First-principles data

| Compound | Space group | Case | Functional | Remark | Result | expt. |
|---|---|---|---|---|---|---|
| double perovskite La₂CrFeO₆ | R-3 | - | PBE | not the ground state | enthalpy of formation -2.6 eV atom⁻¹ | - |
| ReMoS₄ | - | sheet | PBE | - | ionisation energy 4.7 eV | - |
| TiSi₃O₈ | C222 | - | PBEsol | - | mean atomic volume 9 Å³ per atom | - |
| VNbSe₄ | P2₁/c | no spin | rev-vdW-DF2 | doubtful: it includes the strain energy of another functional's geometry | energy relative to the solution obtained from ferromagnetic initial spins 100.9 meV per V atom | - |
| GaS | - | sheet | PBEsol | - | average in-plane Young's modulus of the sheet 82.92 N/m | - |
| Sc₂GaAl₂N₅ | R3m | on the lattice of In2GaAl2N5 | LDA | - | electron band mass 1.28 m0 | - |
| Nb₂CS₂ | - | sheet | LDA | - | DOS within ~0.2 eV of E_F 0.268 states/eV per atom | - |
| SnGe₂Te₃ | P4/mmm | at 8 GPa | PBEsol | - | mean atomic volume 25 Å³ per atom | - |
| TiZrCrN₃ | P3m1 | - | MACE-MPA-0 (machine-learned potential) | - | C44 130.2 GPa; max. Γ phonon freq. (computed cell) 495.0 1/cm; Poisson's ratio (Voigt–Reuss–Hill average) 0.294; polycrystalline P-wave velocity 7.819 km/s; isotropic aggregate V_S 4.225 km/s; Debye temperature derived from elastic moduli 652.8 K | - |
| ordered Mo₀.₅W₀.₅S₂ | P-3m1 | - | PBE+D3(BJ) | - | enthalpy of formation -1.0 eV atom⁻¹ | - |
| Ga2BAl3N6 | P31m | -1% biaxial strain in the (0001) plane | PBEsol | - | strain perpendicular to the (0001) plane 0.501 % | - |
| ordered WS₀.₅Se₁.₅ | Pmm2 | - | rev-vdW-DF2 | - | energy relative to the ordered Pmn21 structure 0.431 meV/atom | - |
| SnSTe | P2₁/m | - | r2SCAN+D3(BJ)-ATM | - | computed band gap 0.0 eV | - |
| Ti₆AlSiC₄ | P-6m2 | -2.25% biaxial strain in the (0001) plane | PBE | - | DOS within ~0.4 eV of E_F 0.323 states/eV per atom | - |
| Ta3Nb4N7 | I4/mmm | I4/mmm order with 57% unlike pairs | WC | - | DOS within ~0.4 eV of E_F 0.449 states/eV per atom | - |
| TaVSe₅ | Pm | at 2 GPa | PBEsol | - | maximum first-shell Se–neighbour separation r_max 2.499 Å; volume change -8.757 % | - |
| NiPS₃ | C2/m | +3% uniaxial strain along [100] | vdW-DF-cx | not the ground state | magnetic moment 0.3 Bohr magnetons per atom | - |
| ordered ZnS₀.₅Te₀.₅ | R3m | +1.6% biaxial strain in the (0001) plane, other dimensions held | HSE06@PBE | - | computed smallest direct gap 1.124 eV | - |
| Ba₂NbTiO₆ | P4/mmm | +2% biaxial strain in the (110) plane | LDA | - | DOS within ~0.2 eV of E_F 0.196 states/eV per atom; strain energy 11.72 meV/atom; mean in-plane normal stress in the tension-positive convention 7.052 GPa | - |
| CoNiTi₂O₆ | R3 | - | PBE | - | max. atomic spin moment m_s 2.538 μ_B | - |
| SnGe7 | Amm2 | +2% uniaxial strain along [100] | GFN1-xTB (tight binding) | - | computed band gap 0.0 eV | SnGe7 (alloy, Fd-3m): band gap 0.44 eV (film, 295 K, micro-photoluminescence peak of the direct band-edge emission) |
| rocksalt InN | Fm-3m | +0.75% uniaxial strain along [001] | GFN1-xTB (tight binding) | - | lowest optical-branch frequency at the BZ center (negative for an imaginary mode) 238.3 1/cm | - |
| TiPtSi2 | Pmn21 | +3% biaxial strain in the (001) plane | LAK | - | DOS within ~0.2 eV of E_F 0.336 states/eV per atom | - |
| GaNbO₄ | Cmmm | - | PBEsol | - | mean atomic volume 11 Å³ per atom | GaNbO4 (C2): volume 12.59 Å³/atom (diffraction) |
| PbSnHf2O6 | P4/mmm | at 6 GPa | HSE06@PBE | - | computed band gap 3.0 eV | - |
| MnGa | Pm-3m | - | PBE | not the ground state | mean atomic volume 14 Å³ per atom | - |
| O3-NaRhO₂ | - | -0.75% biaxial strain in the (0001) plane | PBEsol | without LO-TO splitting | highest phonon wavenumber at q = 0 (without LO–TO splitting) 523 1/cm | - |
| Li₅Mn₂Fe₅O₁₂ | C2 | - | PBE+U | - | magnetic moment 0.0 Bohr magnetons per atom | - |
| Ag | R-3m | - | r2SCAN | - | lowest optical-branch frequency at the BZ center (negative for an imaginary mode) 56.09 1/cm | - |
| Ga₈P₃NAs₄ | R3m | - | PBEsol | - | computed band gap 0.0 eV | - |
| ScAl₃C₃ | P6₃/mmc | +2.25% biaxial strain in the (0001) plane | r2SCAN | - | strain energy 16.15 meV/atom; mean in-plane normal stress in the tension-positive convention 9.604 GPa | - |
| KAgO | I4/mmm | - | HSE06@PBE | - | computed band gap 2.9 eV | - |